Simulation summary

Hg$_{3}$CdS$_{2}$Se$_{2}$ (Cmm2) was studied in LDA, where its volume equals 26.3 Å³/atom. In experiments on AgAlO2 (P63/mmc), the volume is 11.09 Å³/atom (diffraction). Within LDA, AgAlO2 (I-42d) is found to have a volume of 12.2 Å³/atom. TiV$_{2}$ (I4/mmm) was studied in r²SCAN, where its volume equals 14.6 Å³/atom. Ga$_{2}$AlInP$_{4}$ (Amm2) was studied in r²SCAN, where its volume equals 21.6 Å³/atom. Measurements on unstrained AgC2N3 (Pnma) find a volume of 14.53 Å³/atom (diffraction). Within PET-MAD-S 1.6 (machine-learned potential), silver dicyanamide (Pnma) (ε_[001] = -1%, uniaxial) is found to have a volume of 14.6 Å³/atom. Within r2SCAN+SOC, La3ZnCd (Cmcm) is found to have a volume of 30.2 Å³/atom. Within EAM (force field), Pt$_{3}$CuAl$_{2}$ (P3m1) (+2.4% biaxial strain parallel to (0001)) (remark: doubtful: it relaxed to a cell whose proportions differ from the given one's by over 8%) is found to have a volume of 14.9 Å³/atom. Al3InSe4 (Pm-3m) was studied in r2SCAN+SOC, where its volume equals 21.6 Å³/atom.